First-principles data

CeRhIn5 in P4/mmm, -2.4% biaxial strain in the (001) plane by PBEsol -> electronic density of states near the Fermi level (within about 0.2 eV) 0.995 states/eV per atom, spin polarisation in the vicinity of the Fermi level 45.31 %, largest atomic spin magnetic moment 0.621 Bohr magnetons [measured: unstrained CeRhIn5 (tetragonal HoCoGa5-type, P4/mmm): ordered moment 0.59 μB (single crystal, for Ce, neutron diffraction refinement)]
B2 YRh in Pm-3m, -1.5% uniaxial strain along [001] by revPBE -> electronic density of states near the Fermi level (within about 0.2 eV) 0.539 states/eV per atom, strain energy 0.581 meV atom⁻¹, applied uniaxial stress (σ > 0 for tension) -1.044 GPa
NbO2 (niobium dioxide), two-dimensional (2D) nanosheet, ε_biax = +1% in plane by MS2 -> electronic density of states near the Fermi level (within about 0.2 eV) 0.757 states/eV per atom, strain energy 4.167 meV atom⁻¹, average in-plane stress σ_2D (+ tensile, − compressive) 2.843 N/m
VPtTe4 in P2/m, -1.5% biaxial strain in the (100) plane by LDA -> electronic density of states near the Fermi level (within about 0.2 eV) 0.617 states/eV per atom, spin polarisation in the vicinity of the Fermi level 48.61 %, largest atomic spin magnetic moment 1.553 Bohr magnetons
BiRuO3 in Pm-3m by PBEsol+U -> electronic density of states near the Fermi level (within about 0.2 eV) 0.722 states/eV per atom, spin polarisation in the vicinity of the Fermi level -41.90 %, largest atomic spin magnetic moment 0.690 Bohr magnetons
ScTaSnAs in Pmmn by PBEsol -> electronic density of states near the Fermi level (within about 0.2 eV) 0.594 states/eV per atom
PdTl2Si2 in P-3m1 by r2SCAN -> electronic density of states near the Fermi level (within about 0.2 eV) 0.317 states/eV per atom
Ta3MoO6 in R3 by PBEsol -> electronic density of states near the Fermi level (within about 0.2 eV) 0.535 states/eV per atom
SnSi3C2Ge2 in Pmm2, -1.5% [010] uniaxial strain by PBEsol -> electronic density of states near the Fermi level (within about 0.2 eV) 0.243 states/eV per atom, strain energy 1.681 meV atom⁻¹, applied uniaxial stress (σ > 0 for tension) -2.151 GPa
Eu2HgIn in Fm-3m by LDA (remark: doubtful) -> electronic density of states near the Fermi level (within about 0.2 eV) 0.659 states/eV per atom, spin polarisation in the vicinity of the Fermi level -2.80 %
NbPt2Se6 in C2/m, lattice fixed to that of NbPt2S6 by vdW-DF-cx -> electronic density of states near the Fermi level (within about 0.2 eV) 0.453 states/eV per atom
GdFe2Sb2 in I4/mmm by PBE -> electronic density of states near the Fermi level (within about 0.2 eV) 0.769 states/eV per atom, spin polarisation in the vicinity of the Fermi level -51.55 %, largest atomic spin magnetic moment 6.848 Bohr magnetons
Ta3SiC4 in P-43m by SCAN -> electronic density of states near the Fermi level (within about 0.2 eV) 0.492 states/eV per atom
NiPd in P-3m1, -1.5% uniaxial strain along [1-100] by PBE -> electronic density of states near the Fermi level (within about 0.2 eV) 1.979 states/eV per atom, mean Fermi speed 2.006 10⁵ m/s, spin polarisation in the vicinity of the Fermi level -74.95 %, largest atomic spin magnetic moment 0.814 Bohr magnetons, strain energy 1.430 meV atom⁻¹, applied uniaxial stress (σ > 0 for tension) -2.350 GPa
Pt3PdGe2Si2 in Pm, (001) biaxial strain, ε = +3% by r2SCAN+rVV10 -> electronic density of states near the Fermi level (within about 0.2 eV) 0.224 states/eV per atom
bct tin in I4/mmm by PBEsol -> electronic density of states near the Fermi level (within about 0.2 eV) 0.543 states/eV per atom, mean Fermi speed 15.31 10⁵ m/s, Voigt–Reuss–Hill shear modulus 13.34 GPa, aggregate Young's modulus Y (VRH) 37.10 GPa, elastic stiffness constant C11 62.71 GPa, elastic stiffness constant C12 49.02 GPa [measured: Sn (body-centred tetragonal, I41/amd): shear modulus 19 GPa, Young's modulus 55 GPa]
Ca2MgPbGe2 in P-4m2, +2.4% biaxial strain in the (110) plane, other dimensions held by r2SCAN (remark: doubtful) -> electronic density of states near the Fermi level (within about 0.2 eV) 0.152 states/eV per atom
TiNb2N3 in Immm, +2% [001] uniaxial strain by r2SCAN -> electronic density of states near the Fermi level (within about 0.2 eV) 0.408 states/eV per atom, strain energy 4.297 meV atom⁻¹, applied uniaxial stress (σ > 0 for tension) 6.479 GPa
RhCo2Pt3 in P4/mmm, +1% [100] uniaxial strain, lateral dimensions fixed by PBE -> electronic density of states near the Fermi level (within about 0.2 eV) 1.365 states/eV per atom, spin polarisation in the vicinity of the Fermi level -18.27 %, largest atomic spin magnetic moment 1.993 Bohr magnetons, strain energy 1.837 meV atom⁻¹, applied uniaxial stress (σ > 0 for tension) 3.964 GPa
Ni3Ag2CuSn2 in Pm, +0.5% biaxial strain in the (010) plane by PBEsol -> electronic density of states near the Fermi level (within about 0.2 eV) 0.484 states/eV per atom, strain energy 0.398 meV atom⁻¹, average in-plane stress (tensile positive) 0.949 GPa
BiFeO3 in R3m, at 12 GPa by r2SCAN -> electronic density of states near the Fermi level (within about 0.2 eV) 0.398 states/eV per atom, spin polarisation in the vicinity of the Fermi level -53.28 %, largest atomic spin magnetic moment 3.243 Bohr magnetons [measured: BiFeO3 (R3c): ordered moment 3.9 μB (for Fe, give or take 0.2, including the spin that spreads onto neighbouring oxygen, at 5 K, by inelastic neutron scattering, on a single crystal)]
FeAs (iron arsenide) in P6_3/mmc, initial symmetry P63/mmc by WC -> electronic density of states near the Fermi level (within about 0.2 eV) 0.889 states/eV per atom, mean Fermi speed 3.334 10⁵ m/s, spin polarisation in the vicinity of the Fermi level -36.25 %, largest atomic spin magnetic moment 1.016 Bohr magnetons [measured: FeAs (MnP type, Pnma): ordered moment 0.5 μB (for Fe, double helix magnetic order)]
Li2AuBi in F-43m by PBE -> electronic density of states near the Fermi level (within about 0.2 eV) 0.132 states/eV per atom
In2Sb2SeTe5 in Cm, lattice fixed to that of Bi2Sb2SeTe5 by LDA -> electronic density of states near the Fermi level (within about 0.2 eV) 0.260 states/eV per atom
Al6SiGe in P-6m2, +1.5% [1-100] uniaxial strain by PBE (remark: doubtful: the k-mesh, or the interpolation on it, may be too coarse) -> electronic density of states near the Fermi level (within about 0.2 eV) 0.455 states/eV per atom
ZrTiN2 in R-3m by PBEsol -> electronic density of states near the Fermi level (within about 0.2 eV) 0.385 states/eV per atom, mean Fermi speed 6.841 10⁵ m/s
CoCuSi2 in Pmc2_1, (001) biaxial strain, ε = -1% by r2SCAN -> electronic density of states near the Fermi level (within about 0.2 eV) 0.270 states/eV per atom
Ge2SiC in P-4m2, (001) biaxial strain, ε = -1% by GFN1-xTB (tight binding) -> electronic density of states near the Fermi level (within about 0.2 eV) 0.095 states/eV per atom, strain energy 1.858 meV atom⁻¹, average in-plane stress (tensile positive) -1.643 GPa
GaSb3SeTe5 in Imm2 by r2SCAN (remark: doubtful) -> electronic density of states near the Fermi level (within about 0.2 eV) 0.451 states/eV per atom
TaW3Ag in Cm, pressurized to 5 GPa by PBE -> electronic density of states near the Fermi level (within about 0.2 eV) 0.632 states/eV per atom
Ta3ZrC4 in Cmmm, lattice fixed to that of Ta3TiC4 by MS2 -> electronic density of states near the Fermi level (within about 0.2 eV) 0.282 states/eV per atom
TaNiSi4 in R-3m by WC -> electronic density of states near the Fermi level (within about 0.2 eV) 0.468 states/eV per atom